Calculated properties

tetragonal Hg₂GeS₄ (space group No. 121)
functional: Boltzmann equation in r2SCAN
Tr(κL)/3 (r2SCAN, T = 300 K): 0.58 W m⁻¹ K⁻¹

monoclinic LaNbO₄ (lanthanum orthoniobate) (space group No. 14), temperature: 300
functional: Boltzmann equation in r2SCAN
Tr(κL)/3 (r2SCAN, T = 300 K): 2.97 W m⁻¹ K⁻¹
worst-direction phonon thermal conductivity kph at 300 K (Boltzmann transport, r2SCAN): 2.32 W m⁻¹ K⁻¹
ratio of maximum to minimum directional lattice thermal conductivity at 300 K from the Boltzmann transport equation with the r2SCAN functional: 1.55
mean relative phonon linewidth at 300 K (r2SCAN): 2.7 %
proportion of κL due to wave-like phonon tunnelling at 300 K (Boltzmann equation, r2SCAN): 18 %

perovskite GaYO₃ (space group No. 62), temperature: 300
functional: Boltzmann equation in r2SCAN
Tr(κL)/3 (r2SCAN, T = 300 K): 7.1 W m⁻¹ K⁻¹

ScAlCO (space group P3m1), temperature: 300
functional: Boltzmann equation in r2SCAN
Tr(κL)/3 (r2SCAN, T = 300 K): 29.3 W m⁻¹ K⁻¹
worst-direction phonon thermal conductivity kph at 300 K (Boltzmann transport, r2SCAN): 27.95 W m⁻¹ K⁻¹
ratio of maximum to minimum directional lattice thermal conductivity at 300 K from the Boltzmann transport equation with the r2SCAN functional: 1.07
r2SCAN Boltzmann-equation mean phonon linewidth relative to frequency at 300 K: 0.9 %
proportion of κL due to wave-like phonon tunnelling at 300 K (Boltzmann equation, r2SCAN): 0.0 %

Na2TiN2 (space group C2/c), temperature: 300
functional: Boltzmann equation in r2SCAN
Tr(κL)/3 (r2SCAN, T = 300 K): 6.78 W m⁻¹ K⁻¹

AlN (space group F-43m), temperature: 300
functional: Boltzmann equation in r2SCAN
Tr(κL)/3 (r2SCAN, T = 300 K): 313 W m⁻¹ K⁻¹
worst-direction phonon thermal conductivity kph at 300 K (Boltzmann transport, r2SCAN): 313.13 W m⁻¹ K⁻¹
ratio of maximum to minimum directional lattice thermal conductivity at 300 K from the Boltzmann transport equation with the r2SCAN functional: 1.00
r2SCAN Boltzmann-equation mean phonon linewidth relative to frequency at 300 K: 0.2 %
proportion of κL due to wave-like phonon tunnelling at 300 K (Boltzmann equation, r2SCAN): 1 %
experiment: AlN (P63mc): thermal conductivity 250 W/(m K) (ceramic)

titania-II, temperature: 300
functional: Boltzmann equation in r2SCAN
Tr(κL)/3 (r2SCAN, T = 300 K): 7.58 W m⁻¹ K⁻¹
experiment: TiO2 (phase not stated): thermal conductivity 0.09 W/(cm K), or 9 W/(m K) (273 K)

orthorhombic Ge₂ON₂ (space group No. 36), temperature: 300
functional: Boltzmann equation in r2SCAN
Tr(κL)/3 (r2SCAN, T = 300 K): 41.29 W m⁻¹ K⁻¹
worst-direction phonon thermal conductivity kph at 300 K (Boltzmann transport, r2SCAN): 31.47 W m⁻¹ K⁻¹
ratio of maximum to minimum directional lattice thermal conductivity at 300 K from the Boltzmann transport equation with the r2SCAN functional: 1.54
mean relative phonon linewidth at 300 K (r2SCAN): 0.6 %
proportion of κL due to wave-like phonon tunnelling at 300 K (Boltzmann equation, r2SCAN): 0.0 %

monoclinic AlTaO₄ (aluminium tantalate) (space group No. 13), temperature: 300
functional: Boltzmann equation in r2SCAN
Tr(κL)/3 (r2SCAN, T = 300 K): 11.5 W m⁻¹ K⁻¹
experiment: AlTaO4 (C2/m): thermal conductivity 3.9 W/(m K) (polycrystal, 94.5% dense, 298 K, laser flash with DSC heat capacity)

orthorhombic Al₃CuP₂S₂ (space group No. 31), temperature: 300
functional: Boltzmann equation in r2SCAN
Tr(κL)/3 (r2SCAN, T = 300 K): 9.1 W m⁻¹ K⁻¹

cubic Ba₄LiSb₃O₁₂ (space group No. 229)
functional: Boltzmann equation in r2SCAN
Tr(κL)/3 (r2SCAN, T = 300 K): 2.29 W m⁻¹ K⁻¹

Rh2O3 (space group R-3c), temperature: 300
functional: Boltzmann equation in r2SCAN
Tr(κL)/3 (r2SCAN, T = 300 K): 66.2 W m⁻¹ K⁻¹
worst-direction phonon thermal conductivity kph at 300 K (Boltzmann transport, r2SCAN): 65.71 W m⁻¹ K⁻¹
ratio of maximum to minimum directional lattice thermal conductivity at 300 K from the Boltzmann transport equation with the r2SCAN functional: 1.02
r2SCAN Boltzmann-equation mean phonon linewidth relative to frequency at 300 K: 0.4 %
proportion of κL due to wave-like phonon tunnelling at 300 K (Boltzmann equation, r2SCAN): 0.0 %

monoclinic AcBO₃ (space group No. 11), temperature: 300
functional: Boltzmann equation in r2SCAN
Tr(κL)/3 (r2SCAN, T = 300 K): 3.37 W m⁻¹ K⁻¹

tetragonal AgThAsO (space group No. 129), temperature: 300
functional: Boltzmann equation in r2SCAN
Tr(κL)/3 (r2SCAN, T = 300 K): 3.85 W m⁻¹ K⁻¹

cubic PtAsP (space group No. 198), temperature: 300
functional: Boltzmann equation in r2SCAN
Tr(κL)/3 (r2SCAN, T = 300 K): 45.2 W m⁻¹ K⁻¹
worst-direction phonon thermal conductivity kph at 300 K (Boltzmann transport, r2SCAN): 45.22 W m⁻¹ K⁻¹
ratio of maximum to minimum directional lattice thermal conductivity at 300 K from the Boltzmann transport equation with the r2SCAN functional: 1.00
r2SCAN Boltzmann-equation mean phonon linewidth relative to frequency at 300 K: 0.2 %
proportion of κL due to wave-like phonon tunnelling at 300 K (Boltzmann equation, r2SCAN): 0.0 %

M′-samarium orthotantalate, temperature: 300
functional: Boltzmann equation in r2SCAN
Tr(κL)/3 (r2SCAN, T = 300 K): 7.5 W m⁻¹ K⁻¹
worst-direction phonon thermal conductivity kph at 300 K (Boltzmann transport, r2SCAN): 5.70 W m⁻¹ K⁻¹
ratio of maximum to minimum directional lattice thermal conductivity at 300 K from the Boltzmann transport equation with the r2SCAN functional: 1.56
r2SCAN Boltzmann-equation mean phonon linewidth relative to frequency at 300 K: 1.8 %
proportion of κL due to wave-like phonon tunnelling at 300 K (Boltzmann equation, r2SCAN): 4 %

Na3VO4 (space group Pmn21), temperature: 300
functional: Boltzmann equation in r2SCAN
Tr(κL)/3 (r2SCAN, T = 300 K): 3.6 W m⁻¹ K⁻¹

hexagonal BiSrRbO₃ (space group No. 173), temperature: 300
functional: Boltzmann equation in r2SCAN
Tr(κL)/3 (r2SCAN, T = 300 K): 1.12 W m⁻¹ K⁻¹

hexagonal NbLuN₂ (space group No. 194)
functional: Boltzmann equation in r2SCAN
Tr(κL)/3 (r2SCAN, T = 300 K): 67.0 W m⁻¹ K⁻¹

trigonal WAl₂O₆ (space group No. 162), temperature: 300
functional: Boltzmann equation in r2SCAN
Tr(κL)/3 (r2SCAN, T = 300 K): 22.5 W m⁻¹ K⁻¹
worst-direction phonon thermal conductivity kph at 300 K (Boltzmann transport, r2SCAN): 20.98 W m⁻¹ K⁻¹
ratio of maximum to minimum directional lattice thermal conductivity at 300 K from the Boltzmann transport equation with the r2SCAN functional: 1.21
r2SCAN Boltzmann-equation mean phonon linewidth relative to frequency at 300 K: 0.9 %
proportion of κL due to wave-like phonon tunnelling at 300 K (Boltzmann equation, r2SCAN): 2 %

M'-YTaO4 (space group P2/c), temperature: 300
functional: Boltzmann equation in r2SCAN
Tr(κL)/3 (r2SCAN, T = 300 K): 6.4 W m⁻¹ K⁻¹
worst-direction phonon thermal conductivity kph at 300 K (Boltzmann transport, r2SCAN): 4.56 W m⁻¹ K⁻¹
ratio of maximum to minimum directional lattice thermal conductivity at 300 K from the Boltzmann transport equation with the r2SCAN functional: 1.69
r2SCAN Boltzmann-equation mean phonon linewidth relative to frequency at 300 K: 1.9 %
proportion of κL due to wave-like phonon tunnelling at 300 K (Boltzmann equation, r2SCAN): 5 %

delafossite CuRhO2 (space group R-3m), temperature: 300
functional: Boltzmann equation in r2SCAN
Tr(κL)/3 (r2SCAN, T = 300 K): 79.0 W m⁻¹ K⁻¹

cubic ZnRh₂O₄ (zinc rhodate) (space group No. 227), temperature: 300
functional: Boltzmann equation in r2SCAN
Tr(κL)/3 (r2SCAN, T = 300 K): 52.6 W m⁻¹ K⁻¹
worst-direction phonon thermal conductivity kph at 300 K (Boltzmann transport, r2SCAN): 52.57 W m⁻¹ K⁻¹
ratio of maximum to minimum directional lattice thermal conductivity at 300 K from the Boltzmann transport equation with the r2SCAN functional: 1.00
r2SCAN Boltzmann-equation mean phonon linewidth relative to frequency at 300 K: 0.3 %
proportion of κL due to wave-like phonon tunnelling at 300 K (Boltzmann equation, r2SCAN): 1 %

monoclinic Lu₂Si₂O₇ (lutetium disilicate) (space group No. 12), temperature: 300
functional: Boltzmann equation in r2SCAN
Tr(κL)/3 (r2SCAN, T = 300 K): 9.2 W m⁻¹ K⁻¹
experiment: thermal conductivity 4.4 W/(m K) (295 K)